## Lu4SnC2P in P-6m2
PBEsol results
ΔE_f: -0.75 eV per atom

## ScYIr4 in F-43m
r2SCAN+SOC results
cell volume per atom: 17.4 Å^3/atom

## MgHfIrIn in F-43m
DD-r2SCANH results
calculated minimum direct band gap: 1.724 eV

## alpha-PbBiVO5, -0.5% uniaxial strain along [001]
PBEsol results
calculated minimum direct band gap: 2.802 eV

## BaRhAu2 in R-3m
HSE03+SOC results
density of electronic states g(E) within roughly 0.2 eV on either side of the Fermi level: 0.504 states/eV per atom
mean Fermi velocity ⟨v_F⟩: 5.535 10⁵ m/s

## Ba2Sc2Ag2SeS5 in Cm
PBEsol results
isotropic aggregate V_S: 2.445 km/s
Debye temperature from elastic constants: 287.7 K

## ordered In0.5Al0.5N in R3m, +3% biaxial strain in the (10-10) plane, other dimensions held
r2SCAN results
strain energy: 27.95 meV per atom
average in-plane stress (tensile positive): 11.01 GPa

## Rb2HOCl in P21/m
LDA results
ΔE_f: -1.77 eV per atom

## MnFe2Ge3 in Cmmm
vdW-DF-cx results
total magnetic moment per atom: 0.80 Bohr magnetons per atom

## Pt2B in P63/mmc, +2.25% biaxial strain in the (0001) plane
HSE06 results
cell volume per atom: 13.0 Å^3/atom

## TiCo2In in Fm-3m
OFR2 results
density of electronic states g(E) within roughly 0.2 eV on either side of the Fermi level: 0.396 states/eV per atom
mean Fermi velocity ⟨v_F⟩: 3.856 10⁵ m/s
near-E_F spin polarization: 72.42 %
largest atomic spin magnetic moment: 0.732 Bohr magnetons

## ZrAgZn2 in F-43m
MACE-MPA-0 (machine-learned potential) results
bulk modulus: 106 GPa

## YScIn2N4 in P4/mmm, +2.4% biaxial strain in the (001) plane
PBEsol results
strain energy: 13.87 meV per atom
average in-plane stress (tensile positive): 6.848 GPa

## rock-salt silver monochloride in Fm-3m, -1.6% uniaxial strain along [111]
PBEsol results
calculated band gap: 0.70 eV
experiment: unstrained AgCl (Fm-3m): band gap 3.0 eV

## LaRhP in P63/mmc
TM results
cell volume per atom: 20.2 Å^3/atom

## VAu in P4/nmm
LAK results
remark: doubtful
mean Fermi velocity ⟨v_F⟩: 3.704 10⁵ m/s

## HgZn2CdSSe3 in Cm, -0.75% biaxial strain in the (001) plane
PBEsol results
remark: without LO-TO splitting
highest phonon wavenumber at q = 0 (without LO–TO splitting): 273 cm⁻¹

## Mo2GaC MAX phase in P63/mmc, +1% biaxial strain in the (0001) plane
MACE-MPA-0 (machine-learned potential) results
strain energy: 2.003 meV per atom
average in-plane stress (tensile positive): 2.390 GPa

## Ga2Sc2BN5 in Imm2, on the lattice of Ga2Al2BN5
PBEsol results
remark: without LO-TO splitting
highest phonon wavenumber at q = 0 (without LO–TO splitting): 943 cm⁻¹

## Sr2Pd2Mn2SiGe3 in C2
optB86b-vdW results
total magnetic moment per atom: 0.60 Bohr magnetons per atom

## TiNbAl2 in Fm-3m
optB88-vdW results
mean Fermi velocity ⟨v_F⟩: 3.418 10⁵ m/s

## NaAlS2 in R-3m, on the lattice of AgAlS2
B1WC results
calculated band gap: 2.74 eV

## Cd2Ag3 in Immm, -3% uniaxial strain along [001]
r2SCAN results
cell volume per atom: 18.3 Å^3/atom

## CuInGeO4 in I-4
MACE-MPA-0 (machine-learned potential) results
remark: without LO-TO splitting
highest phonon wavenumber at q = 0 (without LO–TO splitting): 681 cm⁻¹

## Zr4CdGa in I422, +2% uniaxial strain along [110], other dimensions held
HSE06 results
calculated band gap: 0.00 eV

## Zr2VMo in R-3m
rev-vdW-DF2 results
total magnetic moment per atom: 0.00 Bohr magnetons per atom

## RbCdP in P4/nmm, on the lattice of KCdP
r2SCANh results
calculated minimum direct band gap: 1.497 eV

## Ba2PbSiSe6 in C2
WC results
ΔE_f: -0.95 eV per atom

## TaW5 in Cmmm, -1.2% uniaxial strain along [001]
PBEsol results
remark: without LO-TO splitting
highest phonon wavenumber at q = 0 (without LO–TO splitting): 225 cm⁻¹

## LaY5Cl6 in Cm
SevenNet-l3i5 (machine-learned potential) results
remark: doubtful: it includes the strain energy of another functional's geometry
ΔE_f: -1.50 eV per atom

## Ag3Al2GaSe6 in C2
LDA results
mixing enthalpy with respect to P-4m2 AgAlSe2 and P-4m2 AgGaSe2: 1.234 meV per atom
Hill-averaged shear modulus G_H: 19.68 GPa
aggregate Young's modulus Y (VRH): 53.77 GPa
max. Γ phonon freq. (computed cell): 375.3 cm⁻¹
ν_VRH: 0.366
polycrystalline longitudinal elastic wave velocity v_l: 4.152 km/s

## ZrRuRhZn in Pmmm
SG4 results
cell volume per atom: 14.9 Å^3/atom